First-principles data

Mn2As2O5 [C2] was studied in r2SCAN+U, where its maximum on-site magnetic moment equals 4.04 Bohr magnetons, its saturation magnetization equals 0.00 T and its energetic preference for ferromagnetism over the lowest-lying alternative ordering equals -52 meV per magnetic atom.
Li4MgO3 [C2221] was studied in r²SCAN, where its mass per unit volume equals 2.28 g cm⁻³ and its cohesive energy of the solid equals 4.21 eV/atom.
Within r2SCAN+U+rVV10, K3Fe8F24 [Pm-3m] is found to have a ΔE_f of -2.7 eV/atom.
C14 MgCo2 [P63/mmc] was studied in r²SCAN, where its magnetic moment per atom equals 1.1 μB per atom.
Within r2SCAN+rVV10, BiInSe3 [Cmc21] is found to have a mass per unit volume of 6.19 g cm⁻³, a decomposition energy (negative if stable) of 17 meV/atom and a cohesive energy of the solid of 3.20 eV/atom.
BaFeO6Te [C2] was studied in r2SCAN+U (remark: the magnetic order is undecided), where its magnetic moment per atom equals 0.4 μB per atom.
Cl2O5W2 [C2/c] was studied in r2SCAN+rVV10, where its bulk modulus B equals 45 GPa.
Within r2SCAN+U, BaCoO6SrW [F-43m] is found to have a ΔE_f of -2.6 eV/atom.
Sb [I4/mcm] was studied in GGA-PBE, where its V/N equals 29 Å^3/atom. In the lab, Sb (R-3m) shows a volume of 29.96 Å³/atom (4 K, diffraction).
Within r²SCAN, AcNi2As2 [I4/mmm] is found to have a magnetic moment per atom of 0.0 μB per atom.
Within r2SCAN+rVV10, Bi2BrLaO4 [P4/mmm] is found to have a calculated energy gap of 1.5 eV.
Within r2SCAN+U, F6KMoV [P42/mmc] is found to have a maximum on-site magnetic moment of 2.27 Bohr magnetons, a saturation magnetization of 0.00 T and an energetic preference for ferromagnetism over the lowest-lying alternative ordering of -53 meV per magnetic atom.
rock-salt MnSe was studied in HSE, where its E_g^HSE06 equals 2.31 eV. When it is measured, the band gap is 2.5 eV (NaCl type).
F5K2 [C2/m] was studied in r2SCAN+rVV10, where its calculated minimum direct band gap equals 2.34 eV.
Ca3O6Rh [R-3c] was studied in r²SCAN, where its mass per unit volume equals 4.02 g cm⁻³, its decomposition energy (negative if stable) equals 53 meV/atom and its cohesive energy of the solid equals 5.09 eV/atom.
Within r²SCAN, Gd2LuSi2H4 [Cmmm] is found to have a bulk modulus B of 87 GPa.
Fe3GeO6 [Ima2] was studied in r2SCAN+U, where its magnetic moment per atom equals 0.9 μB per atom.
Within r2SCAN+U, AlCoF6Li [R3] (remark: the magnetic order is undecided) is found to have a magnetic moment per atom of 0.0 μB per atom.
La4Ni3O9 [Immm] was studied in r²SCAN, where its maximum on-site magnetic moment equals 1.42 Bohr magnetons, its saturation magnetization equals 0.00 T and its energetic preference for ferromagnetism over the lowest-lying alternative ordering equals -51 meV per magnetic atom.
Mg4Sb2Te [Fd-3m] was studied in GGA-PBE, where its mass per unit volume equals 3.52 g cm⁻³ and its cohesive energy of the solid equals 2.42 eV/atom.
Within GGA-PBE, BiIK2O6 [R-3] is found to have a ΔE_f of -1.0 eV/atom.
Within r2SCAN+rVV10, F3LiSn [R3m] is found to have a mass per unit volume of 4.71 g cm⁻³, a decomposition energy (negative if stable) of 12 meV/atom and a cohesive energy of the solid of 4.28 eV/atom.
As2Co2FeV [Pmn21] was studied in r²SCAN, where its magnetic moment per atom equals 0.0 μB per atom.
Mn2Pt3Sb3Ti [Imm2] was studied in r2SCAN+rVV10, where its maximum on-site magnetic moment equals 4.22 Bohr magnetons, its saturation magnetization equals 0.59 T, its abs(P(E_F)) equals 100 % and its energetic preference for ferromagnetism over the lowest-lying alternative ordering equals 38 meV per magnetic atom.